Calculated properties

Formula	Space group	Case	Method	Remark	Result	measured
BaV4O9	P2/c	-	r²SCAN+U	-	density 4.79 g/cm³; energy above competing phases 7 meV/atom	-
CsCl-type CoAl	-	-	r²SCAN, from the Fermi surface	-	mean plasma frequency 4.28 eV	-
Tb5Mg24	I-43m, cubic	-	r2SCAN meta-GGA	-	volume 24.5 Å³/atom	-
Cu2CdGeTeS3	Cm, monoclinic	temperature: 600, carriers: holes, doping: 19	r2SCAN meta-GGA	-	mobility of holes at 600 K by AMSET along the second-best axis 12 cm²/(V s); share of polar phonons in the pure crystal's scattering of holes at 600 K 90 %; rate at which polar phonons scatter holes in the pure crystal at 600 K 106.1 per ps; mobility with 10¹⁹ holes per cm³ at 600 K by AMSET 13 cm²/(V s); conductivity with 10¹⁹ holes per cm³ at 600 K by AMSET 20 S/cm; peak power factor with holes at 600 K by AMSET along the best axis 40.8 μW/(cm K²)	-
YSc(BO3)2	R-3	(10-17) surface	r2SCAN meta-GGA	perhaps lowered by a distortion	surface energy 1.11 J/m2	-
K2Cu3Ge5O14	P-1, triclinic	-	r²SCAN+U	-	bulk modulus 62 GPa	-
MgCdSeS	P3m1	-	r²SCAN+rVV10	-	bulk modulus 56 GPa	-
V2AlB6	P6/mmm	-	DFT (PBEsol)	-	formation energy -0.52 eV/atom	-
Gd2WO6	P2_12_12_1, orthorhombic	-	r2SCAN meta-GGA	-	bulk modulus 142 GPa	-
chalcopyrite CuGaS2	-	-	B3LYP	-	calculated least direct gap 2.18 eV; calculated band gap with spin-orbit coupling 2.18 eV; density 4.13 g/cm³; energy above competing phases -92 meV/atom	band gap 2.43 eV (chalcopyrite), band gap 2.54 eV (chalcopyrite, single crystal, 10 K, A-exciton series limit, E parallel c, exciton reflectivity spectra), density 4.35 g/cm³ (chalcopyrite)
Sc2MoO6	P321	-	PBE0	-	formation energy -2.92 eV/atom	-
Cu5Sn	C2/m, monoclinic	-	r2SCAN meta-GGA	-	formation energy 0.05 eV/atom	-